Calculated properties

GGA-PBEsol gives Au (Im-3m) a V/N of 17.1 Å^3/atom. Experiment gives Au (Fm-3m) a volume of 16.88 Å³/atom (293 K, diffraction). LDA predicts that monoclinic Ag2CdGeTe2Se2 (C2, monoclinic) (biaxially strained by +1.5% in the (100) plane) has a V/N of 28.3 Å^3/atom. PET-OMat-S (machine-learned potential) predicts that trigonal Ti4CN3 (P-3m1, trigonal) has a V/N of 9.8 Å^3/atom. PET-OMAD-S (machine-learned potential) predicts that Hg3Zn4Se7 (I-4m2) has a V/N of 24.9 Å^3/atom. GAM predicts that Ga6P2AsSb3 (P3m1) has a V/N of 26.7 Å^3/atom. BEEF-vdW gives trigonal PtSeTe (P-3m1, trigonal) (ε_[1-100] = -0.75%, uniaxial) a V/N of 24.3 Å^3/atom. GGA-PBEsol predicts that Ag10PtAu (Fmmm) (+3% biaxial strain in the (100) plane) has a V/N of 17.1 Å^3/atom. HSE gives rhombohedral V2WC2 (R3m, rhombohedral) a V/N of 10.3 Å^3/atom.